Relaxed structures from a DFT study of As on O's site in Ga2O3 (C2/m)

They can include metastable forms and reference structures, such as a clean host or a free molecule. Learned potentials proposed many of the starting structures, and made any amorphous part.

A periodic cell (AsGa32O47, charge +6, net moment 1 μB), relaxed in DD-RSH-CAM with forces of up to 0.10 eV/Å left:
80
Lattice="7.5168 1.5199 -5.6385 -6.1282 7.5993 -0.0024 4.7396 7.5993 5.6432" pbc="T T T"
O 3.48 5.982 -5.275
Ga 5.773 3.067 -4.85
Ga 5.329 6.098 -4.734
O 7.421 2.983 -4.185
O 1.117 7.531 -4.194
Ga 2.136 5.993 -3.987
Ga 2.178 8.996 -3.977
O 4.884 1.61 -3.48
Ga 3.539 2.961 -3.489
O 4.892 4.305 -3.482
O 4.982 7.574 -3.523
O 2.721 6.108 -2.212
O 8.568 7.563 -2.215
O 2.699 9.262 -2.172
Ga 3.997 10.654 -2.163
O 2.637 12.002 -2.169
O 2.517 3.046 -2.085
Ga 4.945 7.178 -1.804
Ga 5.384 4.474 -1.653
Ga -0.664 6.071 -1.677
Ga -0.743 9.01 -1.675
Ga 5.439 13.627 -1.601
O 6.331 6.015 -1.477
O 0.351 4.592 -1.415
O 0.349 7.59 -1.442
O 0.181 10.555 -1.448
O 6.455 12.097 -1.209
Ga 8.606 9.046 -1.095
Ga 2.182 1.505 -0.985
Ga 2.213 4.573 -0.965
Ga 8.259 6.114 -1.01
Ga 2.158 7.555 -0.932
Ga 1.829 10.627 -0.763
O -2.029 6.067 -0.429
O -2.046 9.07 -0.402
O 4.032 13.682 -0.353
O 4.093 4.57 -0.339
O 4.011 7.637 -0.345
O 10.341 9.132 -0.343
O 4.24 10.73 -0.326
As 6.116 10.782 0.042
O -4.061 7.549 0.331
O 8.154 7.693 0.299
O 7.948 10.613 0.34
O 1.954 12.183 0.342
O 2.083 3.051 0.404
O 2.028 6.061 0.396
O 1.993 9.137 0.404
Ga -2.167 7.577 0.945
Ga -2.157 10.65 1.008
Ga 3.962 15.157 1.019
Ga 3.91 6.045 1.131
Ga 3.845 9.094 1.136
O 5.785 9.274 1.137
Ga 3.794 12.226 1.116
O 5.818 6.165 1.314
O -0.3 7.567 1.342
O -0.26 10.653 1.32
O 5.818 12.024 1.261
O -0.333 4.483 1.388
Ga 0.624 6.036 1.639
Ga 6.763 7.715 1.58
Ga 0.761 3.059 1.661
Ga 0.587 9.099 1.732
Ga 0.59 12.231 1.678
O -2.436 9.088 2.113
O 3.618 7.593 2.238
O 3.537 10.663 2.179
O 3.579 13.724 2.208
O 3.663 4.51 2.256
O 1.139 12.188 3.404
O 1.041 15.273 3.364
O 1.062 9.063 3.498
Ga 4.161 10.667 3.888
Ga 4.209 7.564 3.954
O 5.029 9.136 4.327
O -1.073 13.614 4.317
Ga 0.892 10.706 4.511
Ga 0.83 13.719 4.518
O 2.764 10.6 5.225
